Computed values

crystal	symmetry	case	observed	method	remark	result
GaIn7Sb8	F-43m	-	-	HSE06+D3	-	magnetic moment 0.00 Bohr magnetons per atom
MgTe3Zn2	Cc	-	-	G₀W₀@r2SCAN (with r2SCAN's spin-orbit coupling added)	-	computed lowest direct G₀W₀ quasiparticle gap including SOC 2.74 eV; computed difference between the direct and fundamental band gaps (G0W0+SOC) 0.00 eV
Sn4GeTe4Se	R3m	(10-14) surface	-	r2SCAN	-	surface energy per unit area 0.25 J/m2
AsBiHg	R3m	no spin	-	r2SCAN+rVV10	-	mass density 9.11 g/cc; cohesion energy 2.04 eV per atom; density of states at the Fermi level 0.17 per eV per atom
Au3CsK2Sb2	R-3m	N at an interstitial site	-	the study of a defect (r2SCAN+rVV10, against HSE06's band edges)	-	defect formation enthalpy at mid-gap EF under the growth conditions most favourable to the defect 3.31 eV; interstitial E_f at EF = Eg/2 (elemental chemical potential) 2.28 eV
Mo7O56P16W	P-1	-	-	r2SCAN+U	the magnetic order is undecided	magnetic moment 0.10 Bohr magnetons per atom
hexagonal Bi2Ge2Te5	-	-	-	HSE06	-	computed electronic band gap 1.03 eV
Ag2Ba2Se3	C2/m	-	-	r2SCAN+rVV10	-	mass density 6.14 g/cc; energy above the convex hull of competing phases 24 meV/atom; cohesion energy 4.09 eV per atom
NaO4Pd3	Pm-3n	-	-	r2SCAN	-	enthalpy of formation -0.91 eV per atom
YIn	P4/mmm	no spin	-	r2SCAN	-	mass density 6.41 g/cc; cohesion energy 3.87 eV per atom; density of states at the Fermi level 0.505 per eV per atom
DyFe4Al8	I4/mmm	-	-	r2SCAN	-	cell volume per atom 14.5 Å3/atom
Ag8Ba16O32Sc7Y	I4/mmm	-	-	r2SCAN	-	magnetic moment 0.00 Bohr magnetons per atom
CuGa2Te4	I-4	-	-	r2SCAN	-	mass density 5.77 g/cc; energy above the convex hull of competing phases 40 meV/atom; cohesion energy 2.97 eV per atom; density of states at the Fermi level 0.55 per eV per atom
potassium monouranate	I4/mmm	no spin	K2UO4 (I4/mmm): volume 17.62 Å³/atom (diffraction)	r2SCAN+rVV10	-	cell volume per atom 17.5 Å3/atom
GaGeKS4	P21	-	-	HSE06	-	computed min. direct gap 3.67 eV; computed fundamental gap including spin–orbit effects 3.67 eV
MnPdTe4	C2/m	-	-	r2SCAN	-	energy cost of the most favourable interchange of two atoms of different species 0.01 eV